According to LDA, Se-site I (site 2 of 5) in ordered HfS0.6SeTe0.4 (P3m1, no. 156) (substituted fraction x = 1/15) has a density of states within about 0.4 eV of the Fermi level of 0.237 states/eV per atom.
According to PBEsol, the (110) surface of Heusler MgNi2In (Fm-3m) (8.6 Å film) has a surface energy of 1.3 J/m².
According to LDA, ordered Mg0.2Zn0.8O (Immm, no. 71) has a mean electron mass of 0.22 electron masses.
At the r2SCAN level, Sc2NbVO8 (Amm2) shows a median energy of the optical transitions of 7.433 eV and an energy of mixing from ScVO4 and ScNbO4 in the Cmcm structure of 6.778 meV/atom.
At the HSE06 level, the (11-20) surface of Sr2CoCuP2 (P-6m2) (5.9 Å film) (remark: doubtful: it includes the strain energy of another functional's geometry) shows a surface energy of 0.7 J/m².
At the r2SCAN level, Pb4Cd3S5Te2 (Cm, no. 8) shows an energy of formation of -0.6 eV per atom.
At the PET-OMat-S+D3(BJ) (machine-learned potential) level, a (11-20) slab of RbCaCl3 (R3c, no. 161) (15.1 Å thick layer) shows a surface energy of 0.4 J/m².
According to HSE06, a neutral Ta interstitial in TaMo3S7Te (P3m1, no. 156) (36-atom cell, chemical potentials of the pure elements) (remark: doubtful: it includes the strain energy of another functional's geometry) has a defect formation energy of 1.6 eV.
According to AM05, a (10-10) slab of ScAuSn (P63mc, no. 186) (7.8 Å thick layer) (remark: doubtful: it includes the strain energy of another functional's geometry) has a surface energy of 1.5 J/m².
At the BLYP level, YCu2O4 (I41/a) (remark: doubtful: it includes the strain energy of another functional's geometry) shows an energy of formation of -1.7 eV per atom.
According to r2SCAN, a (11-20) slab of RaCd2P2 (P-3m1, no. 164) (11.0 Å thick layer) has an ionization potential of 3.8 eV.
At the r2SCAN+SOC level, Zr-site Ti in ordered Hf0.5Zr0.5Ir2Zn (P4/mmm, no. 123) (substituted fraction x = 1/4) (remark: doubtful) shows a density of states within about 0.4 eV of the Fermi level of 0.178 states/eV per atom.
According to HSE06, Se substituting for Ta in Ba2BiTaO6 (R-3) (1 in 4) (remark: doubtful) has a net spin moment of the cell of 0.250 μB and a largest spin moment on one atom of 0.080 μB.
According to HSEsol, the (10-10) surface of Al3PAs2 (P63mc) (10.3 Å film) has a calculated band gap of 2.2 eV.
According to HSE03, a neutral Mn-on-Mg antisite defect (next to 10 Mg and 2 Mn) in Mg14MnBi (P-6m2, no. 187) (supercell size: 32 atoms) has a density of states within about 0.4 eV of the Fermi level of 0.410 states/eV per atom, a spin polarisation near the Fermi level of -10.59 % and a largest spin moment on one atom of 4.595 μB.
At the r2SCAN level, a (1 1 0) slab of Ag2Cu7 (Immm, no. 71) (8.4 Å thick layer) shows a surface energy of 1.3 J/m².
According to r2SCAN, Nb substituting for Ti (next to 1 S and 5 Se) in a sheet of Hf3Ti2S4Se6 (1 in 4) has a work function of 5.4 eV.
At the PBEsol level, the (101) surface of CsCo2S2 (I4/mmm) (10.7 Å film) shows a net moment of 0.1 μB per atom.
According to PBEsol, ordered Cd0.75Hg0.25S (Pm-3m, no. 221) has a reflectance at 589 nm of 31.64 %, a refractive index at 589 nm of 3.546, a refractive index at 193 nm of 1.309 and an extinction coefficient at 193 nm of 1.861.
At the GAM level, a (3 1 1) slab of TaW (Fd-3m, no. 227) (7.7 Å thick layer) (remark: doubtful: it includes the strain energy of another functional's geometry) shows a surface energy of 4.2 J/m².
According to r2SCAN+SOC, MgPd8 (I4/mmm) (remark: doubtful: it includes the strain energy of another functional's geometry) has an energy of formation of -0.2 eV per atom.
According to HSE06, a (1 0 1) slab of Ti5Fe4Ga (P4/mmm, no. 123) (11.5 Å thick layer) has a work function of 3.6 eV.
According to r2SCAN, a (1 1 0) slab of SrAuAg (Pnma, no. 62) (6.0 Å thick layer) has a mean distance to the nearest neighbour of 2.903 Å, a distance between the film's outermost nuclei of 5.311 Å and a shortest distance between two atoms of 2.731 Å.
At the PBEsol level, the (110) surface of Sc4NiCu3 (P4/mmm) (4.5 Å film) shows a surface energy of 1.4 J/m².
According to PET-OMat-S (machine-learned potential), α-V2O5 (remark: doubtful: it relaxed to a cell whose proportions differ from the given one's by over 8%) has a volume of 14 Å³ per atom. When V2O5 (Pmmn) is measured, the volume is 12.65 Å³/atom (diffraction).
At the PBEsol level, RuNbO4 (P-421m, no. 113) shows a density of states within about 0.4 eV of the Fermi level of 0.352 states/eV per atom, a shear modulus (Hill average) of 109.9 GPa, a Young's modulus (Hill average) of 290.4 GPa, an elastic constant C11 of 358.5 GPa, an elastic constant C12 of 267.1 GPa and an elastic constant C13 of 198.9 GPa.
According to PET-OMat-S (machine-learned potential), Ag substituting for V in C15 TaV2 (Fd-3m) (1 in 16) has a substitution energy of 1.4 eV.
At the r2SCAN level, a neutral O interstitial in K4Ta3BiO12 (Im-3m, no. 229) (supercell size: 40 atoms) shows a largest shift of a host atom of 0.337 Å.
At the HSE06 level, a (1 0 0) slab of Ta5Mo (C2/m, no. 12) (9.8 Å thick layer) (remark: doubtful: it includes the strain energy of another functional's geometry) shows a surface energy of 2.7 J/m².
At the LDA level, the (11-20) surface of BaTaRhO6 (P312) (10.5 Å film) shows a largest spin moment on one atom of 0.570 μB.
At the PET-OMat-S (machine-learned potential) level, Pb4CdS5 (I4/m, no. 87) shows a shear modulus (Hill average) of 23.17 GPa, a Young's modulus (Hill average) of 60.76 GPa, an elastic constant C11 of 96.44 GPa, an elastic constant C12 of 45.19 GPa, an elastic constant C13 of 20.46 GPa and an elastic constant C33 of 117.1 GPa.
At the HSE06 level, a (1 0 0) slab of LaZn2GaGe (Imm2, no. 44) (8.5 Å thick layer) (remark: doubtful) shows a density of states within about 0.2 eV of the Fermi level of 0.376 states/eV per atom.